crystal; symmetry; method; volume [Å³/atom]; experiment
rhombohedral Sc(OH)₃ (scandium hydroxide); R3̄; r2SCAN; 8.7; -
orthorhombic CsLaZnTe₃; Cmcm; r²SCAN+rVV10; 38.2; volume 37.97 Å³/atom (153 K, diffraction)
hexagonal Sc₁₀As₃Te₃; P6̄2m; r2SCAN; 21.0; -
LiNb13O33; C2/m; r²SCANh; 13.9; -
tetragonal NbNi₁₅Al₄; P4/mmm; r2SCAN; 11.2; -
monoclinic Na₂Sb₄O₇; C2/c; r²SCANh; 18.2; volume 17.61 Å³/atom (diffraction)
Cd4SeS3; P-43m; r²SCAN+rVV10; 25.8; -
Ca3Sn2O7; Cmc21; HSE06; 13.0; -